{"compound": "Ba-Ca-Zn-Bi compound BaCaZnBi2", "space_group": "Cmc21", "method": "mTASK", "computed electronic band gap [eV]": 0.87}
{"compound": "Pb5HgSe3Te3", "space_group": "P3m1", "method": "revM11", "computed direct band gap [eV]": 4.515}
{"compound": "BeZn4Se5", "space_group": "I-4", "method": "PBEsol", "V/N [Å³/atom]": 21.2}
{"compound": "Ir-Co-Al compound Ir4CoAl5", "space_group": "P4/mmm", "system": "-1.2% equibiaxial strain in (001)", "method": "SevenNet-0 (machine-learned potential)", "V/N [Å³/atom]": 13.3}
{"compound": "strontium vanadium sulfide SrVS3", "space_group": "Cmc21", "method": "SevenNet-0 (machine-learned potential)", "V/N [Å³/atom]": 21.2}
{"compound": "AuPTe", "space_group": "Cm", "system": "[010] axis strained uniaxially by +1.2%", "method": "PBEsol", "unit-cell parameter a [angstrom]": 7.264, "unit cell dimension b [angstrom]": 3.940, "c lattice constant [angstrom]": 4.576, "theoretical density [g/cc]": 9.016, "⟨dNN⟩ [angstrom]": 2.491, "shortest Au–neighbor distance in the first coordination shell [angstrom]": 2.462}
{"compound": "hexagonal vanadium diboride", "lab value": "volume 7.93 Å³/atom (295 K, diffraction)", "method": "WC", "V/N [Å³/atom]": 7.7}
{"compound": "In3P2Sb", "space_group": "I4/mmm", "system": "at 3 gigapascals", "method": "vdW-DF2", "density of electronic states g(E) within roughly 0.2 eV on either side of the Fermi level [states/eV per atom]": 0.656}
{"compound": "MnFeCo3Ni2Pd", "space_group": "C2/m", "method": "PET-OMat-S (machine-learned potential)", "Hill-averaged shear modulus GH [GPa]": 77.97, "E_Hill [GPa]": 202.5, "maximum zone-centre vibrational frequency of the computational cell [cm^-1]": 300.0, "configurational energy (P-1 ordering taken as zero) [meV atom⁻¹]": -2.984, "polycrystalline Poisson's ratio ν (Hill average)": 0.299, "longitudinal sound velocity vl (polycrystalline) [km s⁻¹]": 5.494}
{"compound": "iron platinum fluoride FePtF6", "space_group": "P-31c", "system": "FM", "method": "r2SCAN", "magnetic moment [μ_B/atom]": 0.50}
{"compound": "zirconium oxide Zr3O", "space_group": "P6322", "system": "+1.5% equibiaxial strain in (11-20)", "method": "BEEF-vdW", "density of electronic states g(E) within roughly 0.2 eV on either side of the Fermi level [states/eV per atom]": 0.727, "E(ε) − E(0) [meV atom⁻¹]": 4.626, "mean biaxial stress (tension positive) [GPa]": 2.714}
{"compound": "Mn-Ru-Ga compound MnRu2Ga", "space_group": "R-3m", "system": "+0.75% equibiaxial strain in (10-10)", "method": "r2SCAN", "density of electronic states g(E) within roughly 0.4 eV on either side of the Fermi level [states/eV per atom]": 0.548, "highest spin moment of any atom [μB]": 3.117, "E(ε) − E(0) [meV atom⁻¹]": 2.148, "mean biaxial stress (tension positive) [GPa]": 3.354}